DFT results

When the orthorhombic SnSiO4 (0 1 0) surface (space group Cmmm, No. 65) (film 6.5 angstroms in thickness) is calculated with GGA-PBE, the calculated smallest direct gap is 1.626 eV. When CdAs2O6 (space group P-31m) is calculated with GGA-PBEsol, the calculated smallest direct gap is 2.310 eV. When the rhombohedral AlBiO3 (11-20) surface (space group R3c, No. 161) (film 10.7 angstroms in thickness) is calculated with PBE0, the calculated smallest direct gap is 4.090 eV. We ran PBE0@PBE on the (001) surface of rock-salt AgCl (space group Fm-3m) (8.4 Å film) and found that its calculated smallest direct gap is 4.844 eV. In experiments on bulk AgCl (Fm-3m), the smallest direct gap is 5.1 eV (roughly, at an unstated temperature, from the absorption edge). When a (11-20) thin film of AlScN2 (slab thickness ca. 9 Å, Miller indices {110} referred to the underlying cubic lattice) is calculated with r²SCAN, the calculated smallest direct gap is 1.762 eV. When the (11-20) surface of CdZnO2 (space group P3m1) (5.1 Å film) is calculated with HSE03, the calculated smallest direct gap is 2.286 eV. We ran GGA-PBE on the monoclinic AgPS3 (1 1 0) surface (space group C2/m, No. 12) (film 11.3 angstroms in thickness) and found that its calculated smallest direct gap is 1.629 eV. We ran HSE06@PBE on SO6I2 (space group C2/c) and found that its calculated smallest direct gap is 3.114 eV. We ran HSE on rhombohedral BiSnSbTe4 (space group R3m, No. 160) and found that its calculated smallest direct gap is 0.487 eV. We ran HSE06@PBE on a (110) thin film of indium arsenide (~9 Å thick, outermost As replaced by Sb) and found that its calculated smallest direct gap is 1.066 eV. We ran HSEsol on the trigonal SiGe (11-20) surface (space group P-3m1, No. 164) (5.9 Å thick hydrogen-passivated film) and found that its calculated smallest direct gap is 2.960 eV. We ran HSE06@PBE on trigonal Si3H (space group P-3m1, No. 164) and found that its calculated smallest direct gap is 2.039 eV.